DFT results

Cd2SbI (space group Pna21) | r²SCAN+rVV10 | net magnetic moment 0.00 μB/atom
TiV3Ga2C2 (space group P3m1) | DFT (r2SCAN) | net magnetic moment 0.00 μB/atom
Bi4TeS5 (space group Cm) | r²SCAN+rVV10 | net magnetic moment 0.00 μB/atom
SnNiNd (space group Pnma, #62) | DFT (r2SCAN) (remark: 4f moments left out) | net magnetic moment 0.00 μB/atom; vs measured: saturation moment per atom 0.64 μB (single crystal, in a saturating field, along b, 2 K, SQUID magnetometry)
Al$_2$GaFe$_5$ (space group I4/mmm, #139) | DFT (r2SCAN) | net magnetic moment 0.00 μB/atom
ordered Ga$_{0.75}$Al$_{0.25}$N (space group Pm, #6) | r²SCAN+rVV10 | net magnetic moment 0.00 μB/atom
Ga$_3$MgCe (space group I$\bar{4}$m2, #119) | r²SCAN+rVV10 (remark: the magnetic order is undecided) | net magnetic moment 0.00 μB/atom
Ba$_2$UO$_{10}$P$_2$ (space group C2/m, #12) | DFT (r2SCAN) | net magnetic moment 0.00 μB/atom